Relaxed structures from a DFT study of Sc on C's site in C (Fd-3m)

They can include metastable forms and reference structures, such as a clean host or a free molecule. Learned potentials proposed many of the starting structures, and made any amorphous part.

A periodic cell (C127Sc, charge +2, net moment 1 μB), relaxed in DD-RSH-CAM with forces of up to 0.45 eV/Å left:
128
Lattice="7.1195 -7.1195 0 7.1195 0 7.1195 0 -7.1195 7.1195" pbc="T T T"
C 3.121 -2.228 1.33
C 4.855 -3.956 1.354
C 1.425 -0.504 1.392
C 6.492 -5.455 1.662
C 7.588 -8.46 2.232
C 3.987 -4.88 2.235
C 2.222 -3.112 2.223
C 5.78 -6.633 2.283
C 6.694 -7.555 3.13
C 8.474 -5.78 3.135
C 3.104 -3.996 3.116
C 1.333 -2.232 3.124
C 4.884 -2.217 3.107
C 3.12 -0.439 3.119
C 4.862 -5.758 3.153
C 6.66 -3.955 3.163
C 7.566 -10.233 4.005
C 9.341 -8.451 4.004
C 5.793 -8.45 4.008
C 4.005 -6.677 4.011
C 7.575 -6.666 4.016
C 2.224 -4.894 4.001
C 5.779 -4.883 4.03
C 3.998 -3.113 4.004
C 6.661 -2.27 4.847
C 4.856 -0.463 4.848
C 6.685 -9.341 4.898
C 4.905 -7.562 4.898
C 8.461 -7.562 4.9
C 3.133 -5.779 4.879
C 6.681 -5.781 4.904
C 10.247 -5.786 4.899
C 1.341 -3.99 4.879
C 4.887 -4.007 4.899
C 8.469 -4.007 4.898
C 3.105 -2.226 4.888
C 7.574 -12.008 5.779
C 5.791 -10.229 5.788
C 9.343 -10.231 5.785
C 4.014 -8.454 5.784
C 11.107 -8.463 5.772
C 7.57 -8.45 5.788
C 2.248 -6.688 5.777
C 5.79 -6.673 5.788
C 9.35 -6.672 5.786
C 4.009 -4.897 5.789
C 7.572 -4.894 5.786
C 5.779 -3.137 5.776
C 6.493 -0.77 6.349
C 1.52 -5.645 6.534
C 6.689 -11.106 6.692
C 4.902 -9.34 6.677
C 8.462 -9.337 6.677
C 3.13 -7.57 6.68
C 6.682 -7.561 6.677
C 10.235 -7.566 6.671
C 4.902 -5.786 6.678
C 8.461 -5.784 6.675
C 12.013 -5.797 6.689
C 3.134 -3.989 6.669
C 6.681 -4.012 6.673
C 10.246 -4.008 6.677
C 4.863 -2.26 6.651
C 8.474 -2.244 6.671
Sc 7.093 -13.753 7.517
C 12.9 -8.511 7.527
C 9.367 -12.006 7.578
C 5.759 -11.944 7.61
C 3.998 -10.221 7.565
C 7.574 -10.22 7.573
C 11.125 -10.239 7.567
C 2.242 -8.463 7.572
C 9.351 -8.45 7.565
C 5.789 -8.449 7.565
C 4.012 -6.674 7.566
C 7.571 -6.673 7.564
C 11.121 -6.672 7.564
C 5.79 -4.896 7.564
C 9.349 -4.895 7.563
C 7.575 -3.125 7.558
C 12.028 -7.542 8.435
C 6.695 -2.238 8.446
C 8.468 -11.101 8.462
C 6.679 -9.333 8.457
C 10.25 -9.336 8.451
C 4.9 -7.562 8.453
C 8.462 -7.562 8.453
C 3.129 -5.789 8.46
C 6.681 -5.786 8.453
C 10.234 -5.779 8.457
C 4.904 -4.007 8.454
C 8.461 -4.008 8.453
C 11.133 -12.012 9.345
C 9.363 -10.223 9.346
C 12.913 -10.236 9.341
C 7.572 -8.451 9.341
C 11.148 -8.45 9.341
C 4.002 -8.448 9.339
C 5.788 -6.673 9.34
C 9.351 -6.675 9.341
C 7.569 -4.897 9.341
C 9.36 -13.801 9.353
C 7.603 -11.945 9.415
C 5.776 -10.207 9.354
C 10.25 -11.121 10.236
C 8.468 -9.339 10.23
C 12.033 -9.341 10.232
C 6.679 -7.567 10.224
C 10.25 -7.561 10.226
C 4.902 -5.786 10.231
C 8.462 -5.785 10.228
C 6.685 -4.007 10.232
C 11.117 -13.793 11.112
C 9.361 -12.011 11.132
C 12.91 -12.015 11.12
C 7.584 -10.232 11.125
C 11.139 -10.232 11.124
C 5.776 -8.463 11.098
C 9.364 -8.456 11.113
C 7.574 -6.682 11.11
C 12.031 -11.125 12.017
C 10.25 -9.346 12.013
C 8.469 -7.573 11.99
C 6.689 -5.8 11.995
C 12.88 -13.837 12.836
C 7.604 -8.523 12.838
C 11.139 -12.014 12.905
C 9.361 -10.242 12.903
